We ran PET-MAD-S 1.6 (machine-learned potential) on IrNbPtRu (No. 99) and found that its average volume per atom is 15.2 Å³/atom.
When CaGaHSn (No. 156) is calculated with TPSS, the average volume per atom is 20.3 Å³/atom. In experiments on it, the volume is 20.68 Å³/atom (diffraction).
When rock-salt PbSe is calculated with GFN1-xTB (tight binding), the average volume per atom is 26.0 Å³/atom. In the lab, PbSe (Fm-3m) shows a volume of 28.67 Å³/atom (298 K, diffraction).
When rock-salt LaSb is calculated with DFT-LDA, the average volume per atom is 33.0 Å³/atom. As measured, LaSb (Fm-3m) has a volume of 33.93 Å³/atom (diffraction).
We ran PBE+D3(BJ) on delta-AuSn (No. 194) (at 6 GPa) and found that its average volume per atom is 21.8 Å³/atom. As measured, AuSn (P63/mmc) at ambient pressure has a volume of 22.35 Å³/atom (diffraction).
We ran GGA-PBEsol on rock-salt OSr and found that its average volume per atom is 16.9 Å³/atom. Experimentally, it has a volume of 17.18 Å³/atom (diffraction).
When Cu2PtRh (No. 119) is calculated with MACE-MPA-0 (machine-learned potential), the average volume per atom is 13.5 Å³/atom.
When Na2Rb (No. 164) is calculated with GGA-PBEsol, the average volume per atom is 51.3 Å³/atom.